At the HSE06 level, AuAgCe2Ge2 (#156) (1/1 superlattice) shows a magnetization M of 0.34 μ_B/atom.
At the PBEsol+SOC level, Cr2P (dichromium phosphide) (#225) shows a magnetization M of 1.13 μ_B/atom.
At the TM level, ordered AmOBr0.5Cl0.5 (#99) (1/1 superlattice) shows a magnetization M of 2.00 μ_B/atom.
At the BEEF-vdW level, Co3NiSr4 (#25) shows a magnetization M of 0.30 μ_B/atom.
According to PBEsol+SOC, PtCo3 (#139) has a magnetization M of 1.34 μ_B/atom.
According to PBEsol, AuCeSi (#186) has a magnetization M of 0.28 μ_B/atom.
At the WC level, FePd2Ag (P4/mmm) shows a magnetization M of 0.88 μ_B/atom.
At the PBEsol+SOC level, Ni (Fm-3m) shows a magnetization M of 0.64 μ_B/atom. As measured, it has a saturation moment per atom of 0.606 μB (extrapolated to 0 K).
According to HSE06, MoCs2I3Br3 (#156) (1/1 superlattice) has a magnetization M of 0.22 μ_B/atom.
At the revTPSS level, RhCoZr4 (#123) (1/1 superlattice) shows a magnetization M of 0.15 μ_B/atom.
At the MS-PBEl level, CuEuSeF (#129) shows a magnetization M of 1.75 μ_B/atom.
According to PBEsol, TmCsO2 (#166) has a magnetization M of 0.50 μ_B/atom.
According to r2SCAN, FeMo2Mn2 (#85) (2/2 superlattice) has a magnetization M of 1.21 μ_B/atom.
According to r2SCAN+rVV10, a sheet of FeCl2 (ferrous chloride) (untwisted bilayer, Cl over a subsurface Cl site of the other layer) has a magnetization M of 1.33 μ_B/atom.
According to PBEsol, VCa2O3 (#164) (remark: not the ground state) has a magnetization M of 0.48 μ_B/atom.
At the mBEEF level, PrFeSi2 (Cmcm) shows a magnetization M of 0.69 μ_B/atom.
At the SCAN+rVV10 level, Mn2Ca2SbAsH2 (#99) (1/1 superlattice) (remark: not the ground state; doubtful: the cells may be in different spin or electronic states, so their differences needn't come from the stated change) shows a magnetization M of 0.61 μ_B/atom.
At the GAM level, PtCo4Fe (#38) shows a magnetization M of 1.73 μ_B/atom.
According to r2SCAN, Pt2NdSi2 (#139) (remark: doubtful: the cell isn't fully relaxed) has a magnetization M of 0.69 μ_B/atom.
At the mTASK level, a sheet of MnSeTe shows a magnetization M of 1.04 μ_B/atom.
According to MVS, Ga4Co2Mn (#123) has a magnetization M of 0.46 μ_B/atom.
According to r2SCAN, Ni2MnHf2 (#71) has a magnetization M of 0.68 μ_B/atom.
At the r2SCAN level, PbFCl-type NdSeF shows a magnetization M of 1.00 μ_B/atom.
At the optPBE-vdW level, Co2FeMnSi2 (#26) (1/1 superlattice) shows a magnetization M of 0.88 μ_B/atom.
According to PBEsol, EuHCl (europium hydride chloride) (#129) has a magnetization M of 2.33 μ_B/atom.
At the PBEsol+SOC level, ordered HfTa0.5Nb0.5Mn2 (#123) (1/1 superlattice) shows a magnetization M of 0.11 μ_B/atom.
At the r2SCAN level, USbTe (P4/nmm) shows a magnetization M of 0.93 μ_B/atom. As measured, USbTe (P4/nmm) has a saturation moment per atom of 0.64 μB (5 K, spontaneous moment from easy-axis magnetisation).
At the PBEsol+SOC level, PtMnSe2S2 (#8) (1/1 superlattice) shows a magnetization M of 0.49 μ_B/atom.
According to HSE06, MnTe (manganese telluride) (#225) (remark: not the ground state) has a magnetization M of 2.48 μ_B/atom.
According to PBEsol, Ir3PuB2 (#191) has a magnetization M of 0.86 μ_B/atom.
At the PBEsol level, SnAgCo2 (#123) shows a magnetization M of 0.30 μ_B/atom.
At the optB88-vdW level, Pt2CoMnFe4 (#187) (1/1 superlattice) (remark: doubtful) shows a magnetization M of 1.27 μ_B/atom.